rVV10 gives C13H10N4O5 in C2, No. 5 a cell volume per atom of 9.6 Å3/atom. In experiments on it, the volume is 9.89 Å³/atom (120 K, diffraction).

BEEF-vdW predicts that TiAsTe4 in P2/m, No. 10 has a cell volume per atom of 30.1 Å3/atom.

DFT (r2SCAN) predicts that Ga2TeSe4 in I4/m, No. 87 (uniaxial strain ∥ [001]: +2%) has a cell volume per atom of 27.1 Å3/atom.

SevenNet-0 (machine-learned potential) gives stannite Cu2ZnSnSe4 a cell volume per atom of 23.9 Å3/atom. Experimentally, it has a volume of 22.93 Å³/atom (diffraction).

DFT-LDA predicts that Cd2MgSSe2 in P-3m1, No. 164 has a cell volume per atom of 20.0 Å3/atom.

r2SCAN+rVV10 gives C2H6N4Se2 in P21/c, No. 14 a cell volume per atom of 11.2 Å3/atom.

Stillinger-Weber (force field) predicts that ordered Cd0.4Zn0.6Se in I-4m2, No. 119 (biaxial ε∥ = +1.2%, (001) plane) has a cell volume per atom of 24.9 Å3/atom.

MS1 predicts that Ba2CaTaO6 in C2/m, No. 12 (biaxial ε∥ = -1%, (001) plane) has a cell volume per atom of 15.5 Å3/atom.